When CuAg (space group Pmmn, no. 59) is calculated with PET-OMat-S (machine-learned potential) (remark: without LO-TO splitting), the highest-frequency Γ mode without LO–TO splitting is 195 cm-1. We ran DFT-r2SCAN on Na2Ga2OSe3 (space group C2) (+1% uniaxial strain along [010]) (remark: without LO-TO splitting) and found that its highest-frequency Γ mode without LO–TO splitting is 625 cm-1. We ran DFT-HSE06 on EuLaPt2Zn2 (space group P-3m1, no. 164) (remark: without LO-TO splitting) and found that its highest-frequency Γ mode without LO–TO splitting is 187 cm-1. When Zr2SnS5Se (space group P3m1) (at 3 GPa) is calculated with rVV10 (remark: without LO-TO splitting), the highest-frequency Γ mode without LO–TO splitting is 344 cm-1. When Rb4OBrI (space group I4mm, no. 107) is calculated with DFT-r2SCAN (remark: without LO-TO splitting), the highest-frequency Γ mode without LO–TO splitting is 252 cm-1. When Al3PAs2 (space group P3m1, no. 156) (at the lattice parameters of Al3PSb2) is calculated with DFT-r2SCAN (remark: without LO-TO splitting), the highest-frequency Γ mode without LO–TO splitting is 378 cm-1. When Sc2AlN3 (space group Immm, no. 71) (-0.5% [001] uniaxial strain) is calculated with DFT-r2SCAN (remark: without LO-TO splitting), the highest-frequency Γ mode without LO–TO splitting is 643 cm-1. When NbReSe2Te2 (space group P3m1, no. 156) is calculated with r2SCAN+rVV10 (remark: without LO-TO splitting), the highest-frequency Γ mode without LO–TO splitting is 289 cm-1. When RbTaSCl4 (space group C2, no. 5) is calculated with r2SCAN+D3(BJ) (remark: without LO-TO splitting), the highest-frequency Γ mode without LO–TO splitting is 492 cm-1. We ran DFT-PBEsol on BaAsO3 (space group R3m, no. 160) (remark: without LO-TO splitting) and found that its highest-frequency Γ mode without LO–TO splitting is 796 cm-1. We ran SevenNet-0 (machine-learned potential) on KSrZr2O6 (space group P4/mmm) (remark: without LO-TO splitting) and found that its highest-frequency Γ mode without LO–TO splitting is 695 cm-1. We ran MACE-MPA-0+D3(BJ) (machine-learned potential) on chalcopyrite cadmium germanium arsenide (space group I-42d, no. 122) (-3% [110] uniaxial strain) (remark: without LO-TO splitting) and found that its highest-frequency Γ mode without LO–TO splitting is 253 cm-1. Measurements on CdGeAs2 (I-42d) find a highest zone-centre phonon of 274 cm⁻¹ (at room temperature, by Raman scattering, on a slice of an ingot). When lithium stannate (space group Cmc21, no. 36) is calculated with PET-MAD-S 1.6 (machine-learned potential) (remark: without LO-TO splitting), the highest-frequency Γ mode without LO–TO splitting is 704 cm-1. When HfAlC2 (space group P4/mmm) (+2.4% uniaxial strain along [001]) is calculated with DFT-PBEsol (remark: without LO-TO splitting), the highest-frequency Γ mode without LO–TO splitting is 602 cm-1. We ran PET-MAD-S 1.6 (machine-learned potential) on PtGe (space group C2/m) (at 2 GPa) (remark: without LO-TO splitting) and found that its highest-frequency Γ mode without LO–TO splitting is 285 cm-1. We ran DFT-HSE06 on MnCoNiIn (space group F-43m, no. 216) (remark: without LO-TO splitting) and found that its highest-frequency Γ mode without LO–TO splitting is 222 cm-1.